Computed values

Q: What does PBEsol give for BiMgSbSe₄ [C2/m] (+2% uniaxial strain along [100], other dimensions held) (remark: doubtful: the differences between the cells may be largely numerical noise or rounding)?
A: The hole effective mass (harmonic mean over directions) is 0.750 m_0.

Task: estimate the r2SCAN result for brannerite-type zinc metavanadate (-3.6% uniaxial strain along [010]).
Answer: hole effective mass (harmonic mean over directions) 1.454 m_0

Task: estimate the PBEsol result for ScNbO₄ (scandium niobate) [Pmn2₁].
Answer: hole effective mass (harmonic mean over directions) 2.231 m_0

Q: What does PBEsol give for natroxalate (CNaO₂) (+1% uniaxial strain along [010], other dimensions held) (remark: doubtful)?
A: The hole effective mass (harmonic mean over directions) is 5.754 m_0.

Task: estimate the PBEsol result for InN₃SiZn [Cc] (+1.2% biaxial strain in the (001) plane).
Answer: hole effective mass (harmonic mean over directions) 0.812 m_0, energy relative to the unstrained structure 3.589 meV/atom and average in-plane stress (σ_xx + σ_yy)/2 (tensile > 0) 4.125 GPa

Q: What does PBE+D3(BJ) give for CsRbPb2I6 [P4/mmm]?
A: The hole effective mass (harmonic mean over directions) is 0.118 m_0.

Q: What does PBE give for ZrSiO4 [Amm2] (remark: doubtful)?
A: The hole effective mass (harmonic mean over directions) is 2.287 m_0.

Task: estimate the revTPSS result for rocksalt rubidium bromide (at 2 GPa).
Answer: hole effective mass (harmonic mean over directions) 1.316 m_0

Q: What does TASK give for PtS₄Ti [P2/m]?
A: The hole effective mass (harmonic mean over directions) is 0.519 m_0.

When unstrained Si (phase not stated) is measured, the hole mass is 0.16 m_e (smallest effective mass).
Task: estimate the optB86b-vdW result for hexagonal diamond Si [P63/mmc] (+4.5% biaxial strain in the (0001) plane) (remark: doubtful: the gap is so narrow that the bands may be inverted).
Answer: hole effective mass (harmonic mean over directions) 0.229 m_0

Task: estimate the GFN1-xTB (tight binding) result for ordered Zr₀.₂₅Ti₀.₇₅O₂ [Immm] (+1% biaxial strain in the (001) plane).
Answer: hole effective mass (harmonic mean over directions) 0.867 m_0, energy relative to the unstrained structure 2.265 meV/atom and average in-plane stress (σ_xx + σ_yy)/2 (tensile > 0) 3.661 GPa

Task: estimate the r2SCAN result for rhombohedral aluminum carbide (+4.5% biaxial strain in the (0001) plane).
Answer: hole effective mass (harmonic mean over directions) 0.656 m_0

Q: What does PBE give for LaNbO₆Pb₂ [Pmm2]?
A: The hole effective mass (harmonic mean over directions) is 0.968 m_0.

Q: What does PBEsol give for PbZrO2Se [P4/mmm] (at 5 GPa)?
A: The hole effective mass (harmonic mean over directions) is 0.169 m_0.

Q: What does r²SCAN+D3(BJ) give for Ga4TeSe2S [P3m1]?
A: The hole effective mass (harmonic mean over directions) is 0.273 m_0.

Q: What does PBEsol+D3 give for HgClI [P-4m2] (remark: doubtful)?
A: The hole effective mass (harmonic mean over directions) is 0.551 m_0.

Q: What does PBE give for ordered Ge₀.₅Si₀.₅O₂ [C2] (-1.2% biaxial strain in the (001) plane) (remark: doubtful)?
A: The hole effective mass (harmonic mean over directions) is 3.616 m_0.

Q: What does PBE give for Ga₃O₆Sc [P3̄m1] (on the lattice of ScIn3O6) (remark: doubtful)?
A: The hole effective mass (harmonic mean over directions) is 1.874 m_0.

In the lab, Bi2O2Se (I4/mmm) shows a hole mass of 0.3 m_e (single crystal, transverse, ARPES).
Q: What does LDA give for Bi₂O₂Se (bismuth oxyselenide) [I4/mmm] (remark: doubtful: the gap is so narrow that the bands may be inverted)?
A: The hole effective mass (harmonic mean over directions) is 0.477 m_0.

Q: What does LDA give for AlGaO3 [R3c] (+1% uniaxial strain along [0001])?
A: The hole effective mass (harmonic mean over directions) is 1.427 m_0, the energy relative to the unstrained structure is 0.899 meV/atom and the σ_uniaxial (tensile > 0) is 3.553 GPa.

Q: What does mBJ give for ordered Mg₀.₂₅Zn₀.₇₅Se [Pm]?
A: The hole effective mass (harmonic mean over directions) is 0.503 m_0.

Q: What does PBE give for ordered AlP₀.₅Sb₀.₅ [R3m] (-3% uniaxial strain along [0001], other dimensions held)?
A: The hole effective mass (harmonic mean over directions) is 0.231 m_0, the energy relative to the unstrained structure is 9.362 meV/atom and the σ_uniaxial (tensile > 0) is -4.019 GPa.

Task: estimate the PBEsol result for ordered In₀.₇₅Sc₀.₂₅N [P3m1] (on the lattice of In3AlN4).
Answer: hole effective mass (harmonic mean over directions) 0.340 m_0, G_VRH 45.75 GPa, Young's modulus (Voigt–Reuss–Hill average) 126.7 GPa, C11 256.4 GPa and C12 161.3 GPa

Task: estimate the LDA result for InGaS3 [Cm] (+1.5% biaxial strain in the (010) plane).
Answer: hole effective mass (harmonic mean over directions) 0.960 m_0, energy relative to the unstrained structure 3.590 meV/atom and average in-plane stress (σ_xx + σ_yy)/2 (tensile > 0) 1.956 GPa

Q: What does r2SCAN give for ordered Mg₀.₁₂₅Cd₀.₈₇₅S₀.₇₅Se₀.₂₅ [P3m1]?
A: The hole effective mass (harmonic mean over directions) is 0.444 m_0.

Task: estimate the PBE result for β-quartz silica (remark: doubtful).
Answer: hole effective mass (harmonic mean over directions) 3.021 m_0

Q: What does GFN1-xTB (tight binding) give for MoWS2Se2 [P-6m2] (-0.75% biaxial strain in the (0001) plane) (remark: doubtful)?
A: The hole effective mass (harmonic mean over directions) is 1.087 m_0.

Task: estimate the r2SCAN result for Pt3ZnO6 [Cmmm] (+1.5% uniaxial strain along [100]) (remark: doubtful).
Answer: hole effective mass (harmonic mean over directions) 0.886 m_0

Experiment gives unstrained SiC (phase not stated) a hole mass of 1 m_e (mean value).
Task: estimate the GFN1-xTB (tight binding) result for 15R-SiC [R3m] (+2.25% shear strain between [0001] and [11-20]).
Answer: hole effective mass (harmonic mean over directions) 0.949 m_0

Q: What does PBEsol give for CaHf₂O₆Pb [P4/mmm] (remark: doubtful)?
A: The hole effective mass (harmonic mean over directions) is 0.519 m_0.

Task: estimate the PBE+D3(BJ) result for InLiO₆P₂ [C2] (remark: doubtful).
Answer: hole effective mass (harmonic mean over directions) 3.284 m_0

Q: What does r2SCAN give for BiO₆Sr₂Ta [Pmm2]?
A: The hole effective mass (harmonic mean over directions) is 1.176 m_0.